C8H10ClNO3 (P-1): calculated and measured properties

Volume: calculated: r2SCAN+rVV10 9.43 Å³/atom | expt.: 10.06 Å³/atom (223 K, diffraction)